Simulation summary

DFT-r2SCAN gives cubic Zr3PS3 (I4132) a ΔEf of -1.8 eV/atom.

DFT-r2SCAN gives orthorhombic Mg6ZrBi (Amm2) a ΔEf of -0.1 eV/atom.

DFT-r2SCAN predicts that rhombohedral MgHfSn2 (R-3m) has a ΔEf of -0.2 eV/atom.

DFT-r2SCAN predicts that orthorhombic Sc7S (Cmcm) has a ΔEf of -0.5 eV/atom.

r2SCAN+U gives NaRa2PuO6 (Fm-3m) a ΔEf of -2.7 eV/atom.

DFT-r2SCAN gives tetragonal Ce2PoO2 (I4/mmm) a ΔEf of -3.1 eV/atom.

DFT-r2SCAN predicts that monoclinic K2Cd(N3)4 (C2/m) has a ΔEf of 0.1 eV/atom.

DFT-r2SCAN gives monoclinic LaMg3Ag2 (C2/m) a ΔEf of -0.2 eV/atom.

In the lab, K2PdF6 (P-3m1) shows a formation enthalpy of -2040 kJ/mol (at 298 K, by solution calorimetry). DFT-r2SCAN gives trigonal K2PdF6 (P-3m1) a ΔEf of -2.3 eV/atom.

DFT-r2SCAN predicts that LaVN3 (P1) has a ΔEf of -1.2 eV/atom.

DFT-r2SCAN predicts that monoclinic Na2CeCu2S4 (C2/m) has a ΔEf of -1.3 eV/atom.

DFT-r2SCAN gives orthorhombic Ti3P2 (Pnma) a ΔEf of -1.3 eV/atom.

r2SCAN+rVV10 gives IrBr2Cl2 (P2/m) a ΔEf of -0.5 eV/atom.

r2SCAN+rVV10 gives rhombohedral Ra4US6 (R-3c) a ΔEf of -2.2 eV/atom.

DFT-r2SCAN gives MgGaBO4 (Cmcm) a ΔEf of -2.5 eV/atom.

DFT-r2SCAN predicts that Cu4BiP10 (R3m) has a ΔEf of -0.1 eV/atom.

r2SCAN+rVV10 gives trigonal CsYPuI6 (P312) a ΔEf of -1.5 eV/atom.

DFT-r2SCAN predicts that orthorhombic LuPu2O6 (Immm) has a ΔEf of -3.5 eV/atom.

r2SCAN+rVV10 gives triclinic C20H18N2O8 (P-1) a ΔEf of -0.3 eV/atom.

r2SCAN+rVV10 predicts that rhombohedral Rb4Pr3NpS8 (R-3m) has a ΔEf of -2.1 eV/atom.

DFT-r2SCAN predicts that trigonal AgSeF6 (P312) has a ΔEf of -1.5 eV/atom.

r2SCAN+rVV10 predicts that C34H30N4S2 (P-1) has a ΔEf of 0.0 eV/atom.

DFT-r2SCAN gives tetragonal MgMo4Ir5 (P4/mmm) a ΔEf of -0.3 eV/atom.

DFT-r2SCAN gives Ta6Mn5Fe (Immm) a ΔEf of -0.1 eV/atom.

DFT-r2SCAN predicts that monoclinic Sc7Ru3 (C2/m) has a ΔEf of -0.4 eV/atom.

r2SCAN+U gives CeYbAl2O6 (Imm2) a ΔEf of -3.6 eV/atom.

DFT-r2SCAN gives orthorhombic K4Cd2PbSn (Amm2) a ΔEf of -0.3 eV/atom.

DFT-r2SCAN gives rhombohedral LaPd6B (R-3m) a ΔEf of -0.5 eV/atom.

DFT-r2SCAN gives tetragonal Ni4PdAlP (P4/mmm) a ΔEf of -0.6 eV/atom.

DFT-r2SCAN gives monoclinic SrSc4Si5O17 (P21/m) a ΔEf of -3.4 eV/atom.

r2SCAN+rVV10 gives cubic KNaTlSb (F-43m) a ΔEf of -0.4 eV/atom.

DFT-r2SCAN gives tetragonal Ra2AgScO4 (P4/mmm) a ΔEf of -2.6 eV/atom.